DFT results

* AuSbTe2 (R3m, rhombohedral): DFT-PBE enthalpy of formation -0.06 eV per atom
* TiTaC2 (R-3m, rhombohedral): SevenNet-l3i5 (machine-learned potential) enthalpy of formation -0.82 eV per atom
* Rb2Cu2Ti2PN3 (Fmm2, orthorhombic): DFT-PBEsol enthalpy of formation -0.65 eV per atom
* Cr3Si-type Nb3Al: PW91 enthalpy of formation -0.18 eV per atom; vs experiment: formation enthalpy = -77 kJ/mol (powder, 298 K, Knudsen effusion vapour pressure)
* MgSc2Ga2 (P4/mbm, tetragonal): MACE-MPA-0 (machine-learned potential) enthalpy of formation -0.53 eV per atom
* WTe2 (Pmn21, orthorhombic): PET-OMAD-S (machine-learned potential) (remark: doubtful: it includes the strain energy of another functional's geometry) enthalpy of formation -0.07 eV per atom; vs experiment: formation enthalpy = -38 kJ/mol (single crystal, 298.15 K, fluorine combustion calorimetry)
* Bi5SbSeTe8 (Cm, monoclinic), free-standing 2D crystal, layer number N = 1: MACE-MPA-0+D3(BJ) (machine-learned potential) enthalpy of formation -0.16 eV per atom
* zincblende AlN: PBEsol+D3(BJ) (remark: doubtful: it includes the strain energy of another functional's geometry) enthalpy of formation -1.48 eV per atom; vs experiment: AlN (P63mc): formation enthalpy = -76.1 kcal/mol (298 K, dissociation pressure)
* ilmenite ZnSnO3: DFT-PBE enthalpy of formation -1.48 eV per atom
* NbSSe (P63mc, hexagonal), free-standing 2D crystal, layer number N = 1: DFT-PBE (remark: doubtful: it includes the strain energy of another functional's geometry) enthalpy of formation -0.97 eV per atom
* Sn2Ge2AsS2Cl (Pm, monoclinic): DFT (LDA) enthalpy of formation -0.37 eV per atom
* Zn2GeSiN4 (Pc, monoclinic): SCAN (remark: doubtful: it includes the strain energy of another functional's geometry) enthalpy of formation -0.65 eV per atom
* Sr3Zn6AsP2Sb3 (P31m, trigonal): PET-OMAD-S (machine-learned potential) enthalpy of formation -0.55 eV per atom
* Sr2HfRuO6 (I4/m, tetragonal): BLYP (remark: doubtful: it includes the strain energy of another functional's geometry) enthalpy of formation -2.72 eV per atom
* In3GaSe3S (Cm, monoclinic): PBE+D3(BJ) enthalpy of formation -0.53 eV per atom
* Y2Sc2InN5 (R-3m, rhombohedral): DFT (LDA) (remark: doubtful: it includes the strain energy of another functional's geometry) enthalpy of formation -1.78 eV per atom